Task: estimate the r²SCAN result for Cs2VF6 in Cmcm, orthorhombic.
Answer: magnetic moment per atom 0.11 Bohr magnetons per atom

Q: What does PET-OMAD-S (machine-learned potential) give for NbAs in I4_1md, tetragonal (same cell size and shape as NbP)?
A: The B0 is 251 GPa.
Measurements on NbAs (tetragonal, I41md) find a bulk modulus of 179.6 GPa (powder, 300 K, high-pressure XRD).

Q: What does HSE03 give for HfSn3O8 in C2/m, monoclinic (same cell size and shape as HfTi3O8)?
A: The theoretical Eg is 4.65 eV.

Task: estimate the HSEsol result for Pb2TiSnO6 in P4mm, tetragonal.
Answer: theoretical Eg 2.91 eV